Calculated properties

Q: What does HISS give for a (001) surface slab of RbNaCdO<sub>2</sub> (about 7 Å thick (on the ordered crystal's own axes), with Cs for the outermost Rb)?
A: The calculated E<sub>g</sub>^dir is 3.242 eV.

Q: What does optPBE-vdW give for the (001) AuInTe<sub>2</sub> surface (space group No. 121) (13.8 Å film)?
A: The calculated E<sub>g</sub>^dir is 1.373 eV.

Task: estimate the HSE06 result for the (010) surface of SrScAgTe3 (space group P21/m) (8.5 Å film).
Answer: calculated E<sub>g</sub>^dir 2.079 eV

Task: estimate the HISS+SOC result for the (11-20) InAlAsSb surface (space group No. 156) (6.5 Å film).
Answer: calculated E<sub>g</sub>^dir 1.352 eV

Q: What does r2SCAN give for the (100) AgHg<sub>2</sub>AlSe<sub>4</sub> surface (space group No. 121) (9.0 Å film)?
A: The calculated E<sub>g</sub>^dir is 1.569 eV.

Task: estimate the HSE06 result for the (100) surface of Sr2MgSb2 (space group Cmc21) (4.7 Å film).
Answer: calculated E<sub>g</sub>^dir 1.001 eV

Task: estimate the HSEsol result for a nanosheet of YFBr<sub>2</sub> (space group No. 71) (2 layers).
Answer: calculated E<sub>g</sub>^dir 5.057 eV

Q: What does HSE06 give for Pb<sub>3</sub>SnSe<sub>4</sub> (space group No. 139)?
A: The calculated E<sub>g</sub>^dir is 0.173 eV.

Task: estimate the PBEsol+D3 result for the (100) Al<sub>2</sub>BP<sub>2</sub>As surface (space group No. 119) (7.3 Å film) (remark: doubtful: the gap is so narrow that the bands may be crossed or inverted).
Answer: calculated E<sub>g</sub>^dir 0.732 eV

Task: estimate the mBEEF result for ZrSeTe (space group No. 186) (remark: doubtful: the gap is so narrow that the bands may be crossed or inverted).
Answer: calculated E<sub>g</sub>^dir 0.683 eV

Q: What does HSEsol give for a nanosheet of InSbO<sub>3</sub> (space group No. 148) (3 layers)?
A: The calculated E<sub>g</sub>^dir is 4.212 eV.

Q: What does LDA give for tetragonal MgF<sub>2</sub>?
A: The calculated E<sub>g</sub>^dir is 6.724 eV.
When MgF2 (P42/mnm) is measured, the band gap is 12.2 eV.

Task: estimate the LDA result for the (110) chalcopyrite CdSnSb<sub>2</sub> surface (13.8 Å film).
Answer: calculated E<sub>g</sub>^dir 0.371 eV

Q: What does rMS-RPBEl give for the (10-11) SrO surface (space group No. 194) (11.9 Å film)?
A: The calculated E<sub>g</sub>^dir is 2.311 eV.
In experiments on bulk SrO (NaCl type, Fm-3m), the smallest direct gap is 5.79 eV (single crystal, 2 K, direct gap at X point).

Q: What does HSE06 give for the (100) Cd<sub>2</sub>Hg<sub>2</sub>ZnS<sub>5</sub> surface (space group No. 119) (6.1 Å film)?
A: The calculated E<sub>g</sub>^dir is 2.185 eV.

Task: estimate the HSE06 result for the (100) Sr<sub>5</sub>O<sub>4</sub> surface (space group No. 87) (8.2 Å film) (remark: doubtful: the gap is so narrow that the bands may be crossed or inverted).
Answer: calculated E<sub>g</sub>^dir 0.785 eV

Task: estimate the r2SCAN result for the (100) GeSi<sub>2</sub> surface (space group No. 141) (7.8 Å film, hydrogen-capped).
Answer: calculated E<sub>g</sub>^dir 1.441 eV

Q: What does BLYP give for the (100) SrTcO<sub>3</sub> surface (space group No. 12) (12.2 Å film)?
A: The calculated E<sub>g</sub>^dir is 0.496 eV.

Q: What does HSE06+D3 give for BiSBr (space group No. 11)?
A: The calculated E<sub>g</sub>^dir is 2.617 eV.
Measurements on BiSBr (Pnma) find a smallest direct gap of 2.03 eV (film, photothermal deflection spectroscopy).

Task: estimate the r2SCAN result for CuSnBiSe<sub>3</sub> (space group No. 11).
Answer: calculated E<sub>g</sub>^dir 0.837 eV

Task: estimate the HSE03 result for Mg<sub>2</sub>HgZn<sub>2</sub>Se<sub>5</sub> (space group No. 160).
Answer: calculated E<sub>g</sub>^dir 1.308 eV and directional harmonic mean hole mass ⟨1/m<sub>h</sub>*⟩⁻¹ 0.354 mₑ

Q: What does HISS+SOC give for the (110) surface of BNbO4 (space group F-43m) (5.4 Å film)?
A: The calculated E<sub>g</sub>^dir is 2.003 eV.

Q: What does SCAN give for Pb<sub>5</sub>CdS<sub>6</sub> (space group No. 12)?
A: The calculated E<sub>g</sub>^dir is 1.175 eV.

Task: estimate the HSE06 result for the (100) Rb<sub>2</sub>TiCl<sub>4</sub>Br<sub>2</sub> surface (space group No. 139) (7.1 Å film).
Answer: calculated E<sub>g</sub>^dir 3.311 eV